compound  symmetry  system  method  result  experimental value
HfRuPtSi₂  No. 119  -  DFT (PBEsol)  (ρλ)_ab 16.22 10⁻¹⁶ Ω m²; out-of-plane (c-axis) ρλ product 9.451 10⁻¹⁶ Ω m²; Poisson's ratio (Voigt–Reuss–Hill average) 0.306; longitudinal sound velocity v_l (polycrystalline) 5.425 km/s; transverse acoustic velocity v_T in polycrystalline form 2.865 km/s; Debye characteristic temperature from elastic data 384.8 K  -
TaTiC2  P-6m2  -  DFT (PBEsol)  (ρλ)_ab 20.48 10⁻¹⁶ Ω m²; out-of-plane (c-axis) ρλ product 7.480 10⁻¹⁶ Ω m²  -
AlCu  P3m1  -  DFT (r2SCAN)  (ρλ)_ab 10.77 10⁻¹⁶ Ω m²; out-of-plane (c-axis) ρλ product 10.91 10⁻¹⁶ Ω m²  -
Nb₂CN  No. 156  -  DFT (PBEsol)  (ρλ)_ab 12.95 10⁻¹⁶ Ω m²; out-of-plane (c-axis) ρλ product 5.550 10⁻¹⁶ Ω m²  -
fcc Ti  -  -0.8% (111) biaxial strain  DFT (r2SCAN)  (ρλ)_ab 5.884 10⁻¹⁶ Ω m²; out-of-plane (c-axis) ρλ product 5.731 10⁻¹⁶ Ω m²; strain energy 1.603 meV/atom; average in-plane stress (tensile positive) -1.857 GPa  -
rock-salt YSe  -  +2% (001) biaxial strain  DFT (PBEsol)  (ρλ)_ab 10.90 10⁻¹⁶ Ω m²; out-of-plane (c-axis) ρλ product 10.46 10⁻¹⁶ Ω m²; strain energy 12.98 meV/atom; average in-plane stress (tensile positive) 4.202 GPa  -
AlB2-type MgB₂  No. 191  -  DFT (PBEsol)  (ρλ)_ab 8.381 10⁻¹⁶ Ω m²; out-of-plane (c-axis) ρλ product 10.40 10⁻¹⁶ Ω m²  -
AlB2-type NbB₂  -  at 4 GPa  DFT (PBEsol)  (ρλ)_ab 6.148 10⁻¹⁶ Ω m²; out-of-plane (c-axis) ρλ product 5.674 10⁻¹⁶ Ω m²  -
ReAl₂  No. 194  -  DFT (PBEsol)  (ρλ)_ab 15.02 10⁻¹⁶ Ω m²; out-of-plane (c-axis) ρλ product 32.10 10⁻¹⁶ Ω m²; Poisson's ratio (Voigt–Reuss–Hill average) 0.335  -
AuGa₂  No. 225  under uniaxial strain of +2.4% in the [001] direction  DFT (r2SCAN)  (ρλ)_ab 10.95 10⁻¹⁶ Ω m²; out-of-plane (c-axis) ρλ product 9.486 10⁻¹⁶ Ω m²; strain energy 0.121 meV/atom; longitudinal stress in uniaxial tension (+) or compression (−) 0.348 GPa  -
fcc Ir  Fm-3m  +3% biaxial strain in the (001) plane  optB88-vdW  (ρλ)_ab 3.628 10⁻¹⁶ Ω m²; out-of-plane (c-axis) ρλ product 4.130 10⁻¹⁶ Ω m²; strain energy 41.80 meV/atom; average in-plane stress (tensile positive) 14.39 GPa  -
TiRuNiAl  No. 99  -  DFT (r2SCAN)  (ρλ)_ab 12.33 10⁻¹⁶ Ω m²; out-of-plane (c-axis) ρλ product 85.80 10⁻¹⁶ Ω m²  -
TiRuCN  No. 156  -  DFT (r2SCAN)  (ρλ)_ab 17.13 10⁻¹⁶ Ω m²; out-of-plane (c-axis) ρλ product 74.55 10⁻¹⁶ Ω m²  -
ZrF₂  No. 139  -  DFT (LDA)  (ρλ)_ab 24.39 10⁻¹⁶ Ω m²; out-of-plane (c-axis) ρλ product 5.777 10⁻¹⁶ Ω m²  -
NiAs-type IrSn  -  under biaxial strain of +1.6% in the (0001) plane, other dimensions fixed  DFT (PBEsol)  (ρλ)_ab 10.02 10⁻¹⁶ Ω m²; out-of-plane (c-axis) ρλ product 14.11 10⁻¹⁶ Ω m²; strain energy 10.64 meV/atom; average in-plane stress (tensile positive) 5.281 GPa  -
NbC  No. 194  -  DFT (r2SCAN)  (ρλ)_ab 18.04 10⁻¹⁶ Ω m²; out-of-plane (c-axis) ρλ product 5.282 10⁻¹⁶ Ω m²; Poisson's ratio (Voigt–Reuss–Hill average) 0.309; longitudinal sound velocity v_l (polycrystalline) 7.917 km/s; transverse acoustic velocity v_T in polycrystalline form 4.162 km/s; Debye characteristic temperature from elastic data 619.0 K  NbC (Fm-3m): Poisson's ratio = 0.22 (experiment of Brown et al. 1966); NbC (NaCl type, Fm-3m): Debye temperature = 637 K (298 K, diffraction, X-ray Debye-Waller factors)
hcp Ag  No. 194  at 3 GPa  DFT (r2SCAN)  (ρλ)_ab 8.062 10⁻¹⁶ Ω m²; out-of-plane (c-axis) ρλ product 8.748 10⁻¹⁶ Ω m²  -
TiCu  P4/nmm  on the lattice of TiAu  DFT (r2SCAN)  (ρλ)_ab 11.70 10⁻¹⁶ Ω m²; out-of-plane (c-axis) ρλ product 23.48 10⁻¹⁶ Ω m²  -
NbWCN  No. 156  -  DFT (PBEsol)  (ρλ)_ab 20.30 10⁻¹⁶ Ω m²; out-of-plane (c-axis) ρλ product 21.73 10⁻¹⁶ Ω m²  -
Li  Im-3m  +0.8% biaxial strain in the (001) plane  DFT (r2SCAN)  (ρλ)_ab 9.635 10⁻¹⁶ Ω m²; out-of-plane (c-axis) ρλ product 9.605 10⁻¹⁶ Ω m²; strain energy -0.185 meV/atom; average in-plane stress (tensile positive) -0.078 GPa  -
AlB2-type ScB₂  No. 191  -  DFT (PBEsol)  (ρλ)_ab 9.091 10⁻¹⁶ Ω m²; out-of-plane (c-axis) ρλ product 10.90 10⁻¹⁶ Ω m²  -
L11 PtCu  R-3m  -  DFT (LDA)  (ρλ)_ab 6.469 10⁻¹⁶ Ω m²; out-of-plane (c-axis) ρλ product 14.59 10⁻¹⁶ Ω m²  -
HfZrBSi  P4/mmm  -  DFT (PBEsol)  (ρλ)_ab 11.61 10⁻¹⁶ Ω m²; out-of-plane (c-axis) ρλ product 11.64 10⁻¹⁶ Ω m²; Poisson's ratio (Voigt–Reuss–Hill average) 0.282; longitudinal sound velocity v_l (polycrystalline) 5.543 km/s; transverse acoustic velocity v_T in polycrystalline form 3.053 km/s; Debye characteristic temperature from elastic data 398.3 K  -
β-Sn  -  +2% (001) biaxial strain  DFT (r2SCAN)  (ρλ)_ab 8.183 10⁻¹⁶ Ω m²; out-of-plane (c-axis) ρλ product 9.992 10⁻¹⁶ Ω m²; strain energy 7.444 meV/atom; average in-plane stress (tensile positive) 2.073 GPa  -
body-centered cubic Rb  -  +2.4% (111) biaxial strain  vdW-DF-cx  (ρλ)_ab 22.27 10⁻¹⁶ Ω m²; out-of-plane (c-axis) ρλ product 22.32 10⁻¹⁶ Ω m²; strain energy 2.494 meV/atom; average in-plane stress (tensile positive) 0.263 GPa  -
NbGe₃  No. 139  -  DFT (PBEsol)  (ρλ)_ab 7.999 10⁻¹⁶ Ω m²; out-of-plane (c-axis) ρλ product 6.191 10⁻¹⁶ Ω m²  -
TaZr2C2N  P3m1  -  DFT (PBEsol)  (ρλ)_ab 10.59 10⁻¹⁶ Ω m²; out-of-plane (c-axis) ρλ product 13.36 10⁻¹⁶ Ω m²; Poisson's ratio (Voigt–Reuss–Hill average) 0.227; longitudinal sound velocity v_l (polycrystalline) 7.421 km/s; transverse acoustic velocity v_T in polycrystalline form 4.412 km/s; Debye characteristic temperature from elastic data 637.9 K  -
SrGe₂  No. 191  -  DFT (PBEsol)  (ρλ)_ab 12.39 10⁻¹⁶ Ω m²; out-of-plane (c-axis) ρλ product 26.66 10⁻¹⁶ Ω m²  -
Ti2CN  R-3m  on the lattice of Hf2CN  DFT (PBEsol)  (ρλ)_ab 9.320 10⁻¹⁶ Ω m²; out-of-plane (c-axis) ρλ product 10.20 10⁻¹⁶ Ω m²  -
AlB2-type LuB₂  -  -  DFT (PBEsol)  (ρλ)_ab 9.442 10⁻¹⁶ Ω m²; out-of-plane (c-axis) ρλ product 11.47 10⁻¹⁶ Ω m²  -
L12 YIn₃  -  +1.5% (001) biaxial strain  DFT (PBEsol)  (ρλ)_ab 12.50 10⁻¹⁶ Ω m²; out-of-plane (c-axis) ρλ product 10.38 10⁻¹⁶ Ω m²; strain energy 4.304 meV/atom; average in-plane stress (tensile positive) 1.812 GPa  -
ZrTaCu₂  No. 187  -  DFT (PBEsol)  (ρλ)_ab 13.29 10⁻¹⁶ Ω m²; out-of-plane (c-axis) ρλ product 15.00 10⁻¹⁶ Ω m²; Poisson's ratio (Voigt–Reuss–Hill average) 0.366; longitudinal sound velocity v_l (polycrystalline) 4.273 km/s; transverse acoustic velocity v_T in polycrystalline form 1.963 km/s; Debye characteristic temperature from elastic data 262.4 K  -